Within rSCAN, silver metaborate (I-42d) (remark: doubtful) is found to have a hole effective mass m_h* harmonically averaged over directions of 2.310 m0.
GaAl5P5As (Cm) (+1% biaxial strain in the (001) plane) was studied in PBEsol, where its mean atomic volume equals 21 Å³/atom.
La₂RuGe (Amm2) was studied in PBEsol (remark: doubtful), where its average nearest-neighbor distance equals 2.652 Å, its lattice parameter along the a axis equals 4.197 Å and its unit cell dimension c equals 10.15 Å.
Within HSE06, Ba₂OsBiO₆ (R-3) (3 GPa) (remark: not the ground state) is found to have a largest on-site spin moment of 1.681 Bohr magnetons.
Within DD-r2SCANH, β-aluminium titanate (-0.75% (100) biaxial strain) is found to have a computed energy gap of 5.9 eV.
Within TM, Ca₂Pt₃Zn (R-3m) is found to have a density of electronic states g(E) within roughly 0.4 eV on either side of the Fermi level of 0.374 states/eV per atom.
ScGaAl₂N₄ (Cmmm) was studied in PBEsol, where its bulk modulus equals 239 GPa.
YAuSTe (R-3m) was studied in HSE12, where its CBM effective mass equals 0.49 m0.
NaLuO₂ (P6₃/mmc) (+1% strain applied along the [1-100] axis) was studied in r2SCAN, where its energy relative to the unstrained structure equals 0.950 meV/atom and its σ (uniaxial, tension positive) equals 2.294 GPa.
Within HSE06, Zr2ZnGa (P4/mmm) (on the lattice of Zr2ZnAl) is found to have a density of electronic states g(E) within roughly 0.2 eV on either side of the Fermi level of 0.712 states/eV per atom and a Fermi-surface average of v_F of 3.648 10⁵ m/s.
SnGe₅Pb₂ (Cmm2) was studied in r2SCAN, where its density equals 6.479 g/cm^3, its average nearest-neighbor distance equals 2.594 Å, its lattice parameter along the a axis equals 8.570 Å, its b-axis length equals 8.646 Å, its unit cell dimension c equals 6.201 Å and its Pb-site bond length averaged over the 4 nearest neighbours equals 2.746 Å.
Within SG4, BeAgAuGeS₄ (I-4) is found to have a formation enthalpy of -0.3 eV/atom.
Within mBEEF, monteponite (cadmium(II) oxide) (-2.25% (110) biaxial strain) is found to have an energy relative to the unstrained structure of 9.164 meV/atom and an average in-plane stress (tensile positive) of -4.805 GPa.
AgTlS (P4/nmm) was studied in vdW-DF2, where its CBM effective mass equals 0.20 m0.
Within PET-OMat-S (machine-learned potential), CaAu₂In₂ (I4/mmm) is found to have a C11 of 50.14 GPa, a C12 of 68.77 GPa, a C13 of 54.29 GPa, a C33 of 88.84 GPa and a C44 of 11.40 GPa.
BaSr3Mg2As4 (Cm) was studied in LDA, where its formation enthalpy equals -1.2 eV/atom.
GaSbTa2O8 (P2) was studied in PBEsol, where its mean atomic volume equals 12 Å³/atom.
When WRh3 (P63/mmc) at ambient pressure is measured, the volume is 14.00 Å³/atom (diffraction). WRh₃ (I4/mmm) (5 GPa) was studied in PBEsol, where its mean atomic volume equals 14 Å³/atom.
Within PET-OMat-S (machine-learned potential), ZrPd₈ (I4/mmm) is found to have an arithmetic mean of the Voigt and Reuss shear moduli of 55.10 GPa, a polycrystalline Young's modulus (Hill) of 148.4 GPa, a C11 of 256.8 GPa, a C12 of 87.06 GPa, a C13 of 141.5 GPa and a C33 of 195.3 GPa.
Within PET-OMat-S (machine-learned potential), InGaPSb (Pmm2) (+1% (100) biaxial strain) is found to have a mean atomic volume of 29 Å³/atom.
SrPt5 (P6/mmm) (+1.2% biaxial strain in the (10-10) plane) was studied in r2SCAN, where its density of electronic states g(E) within roughly 0.2 eV on either side of the Fermi level equals 0.585 states/eV per atom, its energy relative to the unstrained structure equals 4.993 meV/atom and its average in-plane stress (tensile positive) equals 3.568 GPa.
Within PET-OMat-S (machine-learned potential), Si₄C₃Ge (I-42m) is found to have a mean atomic volume of 13 Å³/atom.
TiNbZr₄Zn₆ (I4/mmm) was studied in SevenNet-l3i5 (machine-learned potential) (remark: doubtful: it relaxed to a cell whose proportions differ from the given one's by over 8%), where its formation enthalpy equals -0.2 eV/atom.
BaMg₄O₅ (C2/m) was studied in r2SCAN (remark: doubtful), where its CBM effective mass equals 1.40 m0.